Simulation summary

[evGW@r2SCAN] beryllium cadmium telluride (BeCd2Te3) [P3m1], on the lattice of BeZn2Te3: calculated minimum direct energy gap = 2.957 eV
[BKS (force field)] stishovite (SiO2), -1% uniaxial strain along [100]: average volume per atom = 8 Å³ per atom; vs observed: unstrained SiO2 (P42/mnm): volume = 7.79 Å³/atom (diffraction)
[PBEsol] potassium chloride (KCl) [Cmcm]: mean clamped-ion dielectric constant = 2.066, mean long-wavelength refractive index = 1.437; vs observed: KCl (NaCl structure, Fm-3m): electronic permittivity = 2.13 (square of refractive index); KCl (sylvite): refractive index = 1.49 (infrared window)
[r²SCAN] AgCa2GaSe4 [I-42m]: directionally averaged hole effective mass (harmonic mean) = 2.135 m0
[PET-MAD-S 1.6 (machine-learned potential)] YLuV2Se8 [I-4], +1.5% biaxial strain in the (001) plane: ΔE vs. the undeformed cell = 3.316 meV atom⁻¹, direction-averaged in-plane stress σ_ip (positive for tension) = 1.427 GPa
[GW (G0W0 from HSE06)] InPS3Se [P1]: calculated band gap = 3.7 eV
[r²SCAN] CsKCdO2 [C2/m]: heat of formation = -1.2 eV per atom
[r²SCAN] Ta-Ti-Pd-Zn compound TaTiPd4Zn2 [Cmmm]: net magnetization = 0.1 μB per atom
[PBEsol] V-Cu compound V3Cu [Cmmm]: average volume per atom = 13 Å³ per atom
[PET-OMAD-S (machine-learned potential)] Pt-Cu-Ag compound Pt2Cu3Ag3 [Fmmm]: shear modulus (VRH average) = 50.79 GPa, Young's modulus (Voigt–Reuss–Hill average) = 138.0 GPa, highest phonon frequency at q = 0 for the cell used in the calculation = 246.9 cm⁻¹, Voigt-Reuss-Hill Poisson ratio ν_VRH = 0.358, polycrystalline P-wave velocity = 4.184 km s⁻¹, aggregate shear-wave velocity V_S = 1.965 km s⁻¹
[PET-MAD-S 1.6 (machine-learned potential)] Nb4Ru [I4/m]: bulk elastic modulus = 143 GPa
[r2SCAN+SOC] Sc2Si [P4/nmm]: density of states N(E) averaged over approximately E_F ± 0.2 eV = 0.637 states/eV per atom
[PBEsol] gold nickel sulfide (AuNiS2) [R-3m]: density of states N(E) averaged over approximately E_F ± 0.2 eV = 0.629 states/eV per atom, mean magnitude of the group velocity on the Fermi surface = 3.766 10⁵ m/s, shear modulus (VRH average) = 32.71 GPa, Young's modulus (Voigt–Reuss–Hill average) = 89.17 GPa, stiffness matrix element C11 = 131.6 GPa, stiffness matrix element C12 = 60.26 GPa
[LDA] alpha-Li3BN2, at 15 GPa: calculated minimum direct energy gap = 3.999 eV
[SevenNet-l3i5 (machine-learned potential)] Y-Sc-Ag compound YScAg [I4mm]: lowest zone-center optical phonon frequency (negative if imaginary) = 79.51 cm⁻¹
[SevenNet-0 (machine-learned potential)] Ta-Ti-Mo compound TaTiMo2 [C2/m]: bulk elastic modulus = 201 GPa
[vdW-DF-cx] Mo-Ru-Ni compound MoRu2Ni [P-6m2], at 1.5 GPa: average volume per atom = 13 Å³ per atom
[PET-MAD-S 1.6+D3(BJ) (machine-learned potential)] calcium silver antimonide (Ca2AgSb) [Fm-3m]: polycrystalline P-wave velocity = 3.887 km s⁻¹, aggregate shear-wave velocity V_S = 2.211 km s⁻¹, Debye temperature (elastic) = 246.8 K
[r²SCAN] Ba-Zn-In compound Ba2ZnIn [Fm-3m]: heat of formation = -0.3 eV per atom
[AM05] Cu-Al compound Cu2Al [Cmcm]: calculated band gap = 0.0 eV
[r2SCAN-L] TiW2Pt2Al3 [P4mm]: heat of formation = -0.4 eV per atom
[PBEsol] aluminum antimonide (AlSb) [F-43m], +1% biaxial strain in the (111) plane: ΔE vs. the undeformed cell = 1.979 meV atom⁻¹, direction-averaged in-plane stress σ_ip (positive for tension) = 1.133 GPa
[r2SCAN+D4] Sr-Ag compound Sr2Ag [I4/mmm]: heat of formation = -0.1 eV per atom
[r²SCAN] Mg2Zn2STe3 [Pmm2]: mean bond length at the Zn site for 4-fold coordination = 2.599 angstrom